First-principles data

* KLaSn2O6 (potassium lanthanum tin oxide) (P4/mmm, #123), +1.5% uniaxial strain along [001]: PBEsol volume 13.5 Å³ per atom
* WCrS2Se2 (P3m1, #156), -2% biaxial strain in the (0001) plane: PBE+D3(BJ) volume 17.2 Å³ per atom
* 3C-SiC (F-43m, #216), +1% biaxial strain in the (111) plane, other dimensions held: GFN1-xTB (tight binding) lowest optical phonon at the zone centre (negative if imaginary) 662.0 cm⁻¹
* Cr2F5 (chromium fluoride) (C2/c, #15), spins alternating (001) planes: PBE volume 13.4 Å³ per atom; vs lab value: Cr2F5 (C2/c): volume = 12.85 Å³/atom (diffraction)
* TiCl4 (titanium chloride) (P2/c, #13): r²SCAN+D3(BJ) (remark: doubtful) electron effective mass 4.15 electron masses
* TaVN2 (Imm2): PBE volume 9.9 Å³ per atom
* Cs4Au6S5 (cesium gold sulfide) (P31m, #157): r2SCAN lattice constant a 10.39 Å, lattice constant c 5.366 Å, density 6.201 g/cm³, mean distance to the nearest neighbour 2.647 Å, shortest distance from Au to its first shell of neighbours 2.310 Å, longest distance from Au to its first shell of neighbours 2.321 Å; vs lab value: a = 10.243 Å (single crystal, single-crystal X-ray diffraction)
* intermetallic NiCu3Al4 (Pmmm, #47): PET-OMat-S (machine-learned potential) shear modulus (Hill average) 29.48 GPa, Young's modulus (Hill average) 82.20 GPa, Poisson's ratio (Hill average) 0.394, longitudinal speed of sound in a polycrystal 5.410 km/s, transverse speed of sound in a polycrystal 2.260 km/s, elastic Debye temperature 325.0 K
* In3Li5O4 (indium lithium oxide) (Pm, #6): SevenNet-l3i5 (machine-learned potential) (remark: doubtful: it relaxed to a cell whose proportions differ from the given one's by over 8%; without LO-TO splitting) highest zone-center phonon 703 cm⁻¹
* Sn3PtS7Se (R3m, #160): HSE06@PBE calculated smallest direct gap 1.464 eV
* InF3 (Pm-3m), -1.2% biaxial strain in the (001) plane: PBEsol electron effective mass 0.41 electron masses
* TaNbO4 (tantalum niobium oxide) (Cmmm, #65), at 8 GPa: AM05 calculated band gap 0.00 eV
* Zr3CN (R-3, #148), -2% biaxial strain in the (0001) plane: PET-OMat-S (machine-learned potential) volume 14.6 Å³ per atom
* Pb3HfZr2O9 (lead hafnium zirconium oxide) (P4/mmm, #123): PBEsol (remark: doubtful) hole mass (harmonic mean over directions) 1.635 m_e
* CuClBr, 2D sheet: PBEsol calculated band gap 0.00 eV
* cubic ZrN, +1.5% biaxial strain in the (001) plane, other dimensions held: PBE mean distance to the nearest neighbour 2.297 Å, shortest distance from Zr to its first shell of neighbours 2.297 Å, longest distance from Zr to its first shell of neighbours 2.332 Å